Calculated properties

monoclinic BiNi3O6 (C2/m) by a learned potential, on a structure that the potential relaxed and DFT didn't -> MLIP-relaxed volume (no DFT relaxation) 11.08 A^3/atom, MLFF formation energy E_form of the MLFF-optimised structure without DFT re-optimisation -0.913 eV atom⁻¹, ML-potential decomposition energy (negative if stable, structure relaxed by the potential and not by DFT) 150 meV/atom
monoclinic Li3GeVO5 (P2_1/m) by a learned potential, on a structure that the potential relaxed and DFT didn't -> MLIP-relaxed volume (no DFT relaxation) 8.57 A^3/atom, MLFF formation energy E_form of the MLFF-optimised structure without DFT re-optimisation -2.313 eV atom⁻¹, ML-potential decomposition energy (negative if stable, structure relaxed by the potential and not by DFT) 87 meV/atom
BaBeMn2O4 (I-42m) by a learned potential, on a structure that the potential relaxed and DFT didn't -> MLIP-relaxed volume (no DFT relaxation) 12.57 A^3/atom, MLFF formation energy E_form of the MLFF-optimised structure without DFT re-optimisation -2.385 eV atom⁻¹, ML-potential decomposition energy (negative if stable, structure relaxed by the potential and not by DFT) 173 meV/atom
orthorhombic Na2LiBiF6 (Pmmn) by a learned potential, on a structure that the potential relaxed and DFT didn't -> MLIP-relaxed volume (no DFT relaxation) 11.99 A^3/atom, MLFF formation energy E_form of the MLFF-optimised structure without DFT re-optimisation -2.767 eV atom⁻¹, ML-potential decomposition energy (negative if stable, structure relaxed by the potential and not by DFT) 32 meV/atom
CoNb2O6 (Fddd) by a learned potential, on a structure that the potential relaxed and DFT didn't -> MLIP-relaxed volume (no DFT relaxation) 12.46 A^3/atom, MLFF formation energy E_form of the MLFF-optimised structure without DFT re-optimisation -2.504 eV atom⁻¹, ML-potential decomposition energy (negative if stable, structure relaxed by the potential and not by DFT) 63 meV/atom [expt.: CoNb2O6 (Pbcn): volume = 11.32 Å³/atom (diffraction)]
monoclinic MnCrPO5 (C2/c) by a learned potential, on a structure that the potential relaxed and DFT didn't -> MLIP-relaxed volume (no DFT relaxation) 11.03 A^3/atom, MLFF formation energy E_form of the MLFF-optimised structure without DFT re-optimisation -2.423 eV atom⁻¹, ML-potential decomposition energy (negative if stable, structure relaxed by the potential and not by DFT) 40 meV/atom
monoclinic SmMnCoSiC (C2/m) by a learned potential, on a structure that the potential relaxed and DFT didn't -> MLIP-relaxed volume (no DFT relaxation) 13.77 A^3/atom, MLFF formation energy E_form of the MLFF-optimised structure without DFT re-optimisation -0.497 eV atom⁻¹, ML-potential decomposition energy (negative if stable, structure relaxed by the potential and not by DFT) 14 meV/atom
rhombohedral YVS3 (R3c) by a learned potential, on a structure that the potential relaxed and DFT didn't -> MLIP-relaxed volume (no DFT relaxation) 20.48 A^3/atom, MLFF formation energy E_form of the MLFF-optimised structure without DFT re-optimisation -1.639 eV atom⁻¹, ML-potential decomposition energy (negative if stable, structure relaxed by the potential and not by DFT) 138 meV/atom